Computed values

Q: What does GFN1-xTB (tight binding) give for β-tin Si (I41/amd)?
A: The density of states within about 0.2 eV of the Fermi level is 0.535 states/eV per atom and the mean Fermi velocity is 7.966 10⁵ m/s.

Task: estimate the PBE result for LaLuO₃ (C2/m).
Answer: calculated smallest direct gap 4.045 eV
In the lab, LaLuO3 (Pnma) shows an optical gap of 5.6 eV (at an unstated temperature, on a single crystal).

Q: What does PBEsol give for Cu₂NiAg (F-43m)?
A: The volume is 12.5 Å³/atom.

Q: What does PBE give for KLiNb2Se4 (P-3m1)?
A: The calculated band gap is 0.65 eV.

Task: estimate the MACE-MPA-0 (machine-learned potential) result for BaCoFeAs₂ (I-4m2) (-1% biaxial strain in the (001) plane).
Answer: energy relative to the unstrained cell 0.979 meV/atom and mean in-plane stress, positive in tension -0.802 GPa

Q: What does MACE-MPA-0 (machine-learned potential) give for double perovskite MgBa₂TeO₆?
A: The volume is 14.0 Å³/atom.

Task: estimate the PBE result for HfZrO4 (Cmmm) (remark: doubtful: it includes the strain energy of another functional's geometry).
Answer: energy relative to the R-3m structure -45.54 meV/atom

Task: estimate the SevenNet-0 (machine-learned potential) result for GeSnO₃ (Pm-3m).
Answer: lowest optical phonon at the zone centre (negative if imaginary) -244.0 cm⁻¹